{"compound": "YLi5F8", "space_group": "I-4m2, No. 119", "method": "GGA-PBEsol", "GH [GPa]": 34.05, "isotropic Young's modulus in the Voigt–Reuss–Hill (VRH) scheme [GPa]": 88.88, "elastic modulus C11 [GPa]": 128.5, "elastic modulus C12 [GPa]": 42.42, "elastic modulus C13 [GPa]": 49.49, "elastic modulus C33 [GPa]": 147.2}
{"compound": "ordered In0.2Ga0.6Al0.2Sb", "space_group": "R3m, No. 160", "system": "biaxial ε∥ = +1%, (0001) plane", "method": "GAM", "remark": "without LO-TO splitting", "highest Γ-point phonon frequency [cm^-1]": 290}
{"compound": "Si3C", "space_group": "Pmn2_1, No. 31", "system": "biaxial ε∥ = -1%, (100) plane", "method": "GGA-PBEsol", "a [angstrom]": 3.380, "b-axis lattice constant [angstrom]": 5.711, "lattice constant c [angstrom]": 5.984, "density [g/cm³]": 2.768, "mean nearest-neighbor separation [angstrom]": 1.913, "distance from silicon to the closest atom in its first coordination shell [angstrom]": 1.891}
{"compound": "PbCl2 (lead dichloride)", "space_group": "Fm-3m, No. 225", "measured": "PbCl2 (Pnma): volume = 25.91 Å³/atom (diffraction)", "method": "r²SCAN", "volume [A^3/atom]": 29}
{"compound": "Nb3In", "space_group": "Cmcm", "method": "HSE", "remark": "doubtful: it includes the strain energy of another functional's geometry", "energy per atom referenced to the P4/mmm structure [meV atom⁻¹]": 14.42}
{"compound": "ordered Cd0.75Zn0.25Te0.75S0.25", "space_group": "Pmm2, No. 25", "method": "MACE-MPA-0 (machine-learned potential)", "compression modulus [GPa]": 38}
{"compound": "PbCdSe2", "space_group": "P-4m2, No. 115", "method": "MN15-L", "hole eff. mass (directional harmonic avg.) [m₀]": 0.747}
{"compound": "ordered Ga0.4Al0.6N", "space_group": "Imm2, No. 44", "method": "GGA-PBEsol", "effective mass of electrons [m₀]": 0.25}
{"compound": "Mg2Pd3Zn", "space_group": "P4/mmm", "method": "r²SCAN", "electronic density of states near the Fermi level (within about 0.2 eV) [states/eV per atom]": 0.292}
{"compound": "Pd5GeP", "space_group": "P4/mmm", "method": "DFT-LDA", "electronic density of states near the Fermi level (within about 0.2 eV) [states/eV per atom]": 0.439}
{"compound": "Ni2Ge", "space_group": "P63/mmc", "system": "-2% biaxial strain in the (0001) plane", "method": "DFT-LDA", "remark": "without LO-TO splitting", "highest Γ-point phonon frequency [cm^-1]": 341}
{"compound": "Ti2CuAl", "space_group": "Amm2, No. 38", "system": "in the unit cell of Sc2CuAl", "method": "r²SCAN", "electronic density of states near the Fermi level (within about 0.2 eV) [states/eV per atom]": 1.315, "mean carrier speed at the Fermi energy [10⁵ m/s]": 2.099, "ħω_p (directional average) [eV]": 3.143, "directionally averaged resistivity–mean free path product [10⁻¹⁶ Ω m²]": 12.04}
{"compound": "Zn3Ga2Se6", "space_group": "R3, No. 146", "system": "+2% [0001] uniaxial strain", "method": "DFT-LDA", "calculated band gap [eV]": 1.0}
{"compound": "HfZr2Ta3Mn6", "space_group": "Cmmm, No. 65", "method": "r²SCAN", "density [g/cm³]": 11.40, "mean nearest-neighbor separation [angstrom]": 2.662, "a [angstrom]": 4.383, "b-axis lattice constant [angstrom]": 13.14, "lattice constant c [angstrom]": 6.243, "average distance d_avg from Hf to the 8 nearest atoms [angstrom]": 2.737}
{"compound": "In2SnTe3S2", "space_group": "P1, No. 1", "method": "r²SCAN", "remark": "doubtful", "total (electronic + ionic) dielectric constant": 11}
{"compound": "Co4Al3Ge", "space_group": "P4/mmm, No. 123", "system": "biaxial ε∥ = -2%, (001) plane", "method": "PBEsol+DMFT", "calculated band gap [eV]": 0.0}